compound; space group; system; measured; functional; remark; result
monoclinic Ca5VO6; C2/m; under uniaxial strain of +2% in the [010] direction; -; AM05; not the ground state; "largest spin moment on one atom 2.429 μB; energy relative to the unstrained cell 2.869 meV/atom; uniaxial stress, positive in tension 3.730 GPa"
monoclinic FeC2N2Se2; C2/m; -; -; r²SCAN; not the ground state; largest spin moment on one atom 3.366 μB
1T-Gd2CCl2; P-3m1; -; -; r²SCAN+SOC; -; "largest spin moment on one atom 6.752 μB; largest orbital moment on one atom, in size 0.006 μB"
cubic Eu2FeH6; Fm-3m; biaxially strained by +1% in the (001) plane; -; PBEsol+U; -; "largest spin moment on one atom 6.839 μB; energy relative to the unstrained cell 0.889 meV/atom; mean in-plane stress, positive in tension 1.316 GPa"
InGaAlVAs4; Pm; +2.4% uniaxial strain along [100], other dimensions held; -; LDA; -; largest spin moment on one atom 2.256 μB
TlCoCl3; P63/mmc; -0.8% biaxial strain in the (10-10) plane; -; LDA+U; -; largest spin moment on one atom 2.541 μB
cubic MnZrF6; Fm-3m; with the lattice vectors of MnTiF6; -; DD-r²SCANH; -; largest spin moment on one atom 4.438 μB
monoclinic wolframite-type CuWO4; P2/c; +1% biaxial strain in the (010) plane; unstrained CuWO4 (triclinic cuproscheelite, P-1): ordered moment = 0.67 μB (for Cu); HSE06; not the ground state; "largest spin moment on one atom 0.789 μB; energy relative to the unstrained cell 1.375 meV/atom"
monoclinic Cu2NiSiO4; P2/m; under uniaxial strain of +1.6% in the [001] direction; -; AM05+U; -; "largest spin moment on one atom 1.741 μB; energy relative to the unstrained cell 1.742 meV/atom; uniaxial stress, positive in tension 3.846 GPa"
monoclinic Ba2Er2O5; C2/m; biaxially strained by +1.5% in the (010) plane; -; HSE06; -; largest spin moment on one atom 2.961 μB
monoclinic CuCl3; C2/m; under uniaxial strain of -2.4% in the [001] direction; -; HSE06+D3(BJ); -; largest spin moment on one atom 0.775 μB
rhombohedral MnCr2SnO6; R3; -; -; PBEsol+SOC; -; "largest spin moment on one atom 4.329 μB; largest orbital moment on one atom, in size 0.033 μB"
rhombohedral YCrF6; R-3; biaxially strained by -1.5% in the (0001) plane; -; r²SCAN+rVV10; -; "largest spin moment on one atom 2.547 μB; energy relative to the unstrained cell -5.749 meV/atom; mean in-plane stress, positive in tension 1.096 GPa"
cubic CoCu4Sn; F-43m; -; -; HSEsol; "not the ground state; doubtful"; largest spin moment on one atom 2.021 μB
VO2At; Cmcm; -; -; PBEsol+SOC; -; "largest spin moment on one atom 1.005 μB; largest orbital moment on one atom, in size 0.024 μB"
trigonal SrRuTeO6; P312; -; -; r²SCAN; -; largest spin moment on one atom 1.300 μB
Ni2SiO4 spinel; -; biaxially strained by -0.8% in the (110) plane; Ni2SiO4 (Pnma): ordered moment = 2.08 μB (for Ni, the larger of two sites' moments, at 2 K, by neutron diffraction, on a powder); TASK; -; largest spin moment on one atom 1.679 μB
VIn3O4Cl4; Fmm2; -; -; r²SCAN0; -; largest spin moment on one atom 1.672 μB
monoclinic MoF2Cl2; P2/c; P = 4.5 GPa; -; r²SCAN+rVV10; doubtful: two programs disagree under rVV10; largest spin moment on one atom 1.172 μB
trigonal ordered Cd0.5Hg0.5MnTe2; P3m1; -; -; LDA; not the ground state; largest spin moment on one atom 4.758 μB
monoclinic CuAu3F8; C2/m; -; -; rVV10; doubtful: two programs disagree under rVV10; "largest spin moment on one atom 0.553 μB; energy of mixing from AuF2 and CuF2 in the Cmce structure -1.406 meV/atom"
rhombohedral Na2MnSnCl6; R3; -; -; PBEsol+SOC; -; "largest spin moment on one atom 4.427 μB; largest orbital moment on one atom, in size 0.004 μB"
hexagonal InFeO3; -; P = 12 GPa; -; HSE12s; not the ground state; largest spin moment on one atom 4.193 μB
LiRuF6; P312; -1.2% biaxial strain in the (0001) plane; -; r²SCAN-L; -; "largest spin moment on one atom 2.082 μB; energy relative to the unstrained cell 1.555 meV/atom; mean in-plane stress, positive in tension -0.843 GPa"
NiTa2O6; P42/mnm; -; ordered moment = 1.93 μB (for Ni, at 2 K, by neutron diffraction, on a powder); HSE12; -; largest spin moment on one atom 1.783 μB
Mg2V2I3Br5; Cm; -; -; PBEsol+SOC; not the ground state; "largest spin moment on one atom 2.609 μB; largest orbital moment on one atom, in size 0.007 μB"
orthorhombic CuSiSO2; Pmc2_1; P = 1 GPa; -; rMS-RPBEl; doubtful: the k-mesh, or the interpolation on it, may be too coarse; largest spin moment on one atom 0.261 μB
triclinic MnPtO4; P-1; -; -; TASK; -; largest spin moment on one atom 3.188 μB
LiFeZr2O6; R3; -; -; HSE06; -; largest spin moment on one atom 4.189 μB
stannite CuMn2InSe4; -; biaxially strained by -1.5% in the (001) plane; -; r²SCAN+rVV10; -; "largest spin moment on one atom 4.318 μB; energy relative to the unstrained cell 1.808 meV/atom; mean in-plane stress, positive in tension -0.801 GPa"
alpha-O; C2/m; at 1.5 GPa; -; rev-vdW-DF2; -; largest spin moment on one atom 0.813 μB
tetragonal ScFeIn; I4mm; -; -; HSE06; -; largest spin moment on one atom 2.666 μB